Calculated properties

Compound; Symmetry; experimental value; Functional; Remark; Volume [Å³ per atom]
Zr3Ni4Si3Ge; Imm2; -; DFT-r2SCAN; -; 14
OsOBr2; Immm; -; r²SCAN+D3(BJ); -; 21
LaRhSn3; I4mm; -; PET-MAD-S 1.6 (machine-learned potential); -; 25
TiNb2Mo4Ag; C2/m; -; DFT-HSE06; -; 16
CaSn4O9; C2; -; rigid-ion Morse (force field); doubtful: it relaxed to a cell whose proportions differ from the given one's by over 8%; 16
Ti2Ru; Cmcm; -; PET-OMAD-S (machine-learned potential); -; 15
Li5CuSb2S8; P1; -; PET-OMAD-S (machine-learned potential); -; 21
RhNbO4; P2/c; -; DFT-HSE06; -; 11
Sc2ZrNiAu2Al3; Amm2; -; DFT-r2SCAN; -; 18
KScSe2; P-3m1; -; PET-OMat-S (machine-learned potential); -; 27
Ta8V3Mo; I4mm; -; MACE-MPA-0 (machine-learned potential); -; 17
Nb4N5; I4/m; volume = 11.28 Å³/atom (diffraction); DFT-PBEsol; -; 11
CuAg3Zn2Sn2S8; P1; -; PET-OMat-S (machine-learned potential); -; 23
Cs2KMoCl6; Fm-3m; -; DFT (LDA); -; 28
Mg4TeS3; Amm2; -; DFT-HSE06; -; 26
Ca2Co3O8; C2/m; -; DFT-PBEsol; -; 11
Ta5Nb4Pt; P4/mmm; -; DFT-PBEsol; -; 17
fluorite-type AuGa2; -; volume = 18.57 Å³/atom (diffraction); DFT-r2SCAN; -; 19
La2IrRhAu; Pm; -; r²SCAN-L; -; 24
In3Te4; C2/m; -; r²SCAN+D3(BJ); -; 31
BaNiSn2; R-3m; -; DFT-PBEsol; -; 26
HfTiCrSi2; Cmmm; -; SevenNet-0 (machine-learned potential); doubtful: it relaxed to a cell whose proportions differ from the given one's by over 8%; 15
LaRhIn; P-62m; -; PET-OMat-S (machine-learned potential); -; 24
CuGaS2; Fdd2; CuGaS2 (I-42d): volume = 18.72 Å³/atom (diffraction); MACE-MPA-0 (machine-learned potential); -; 19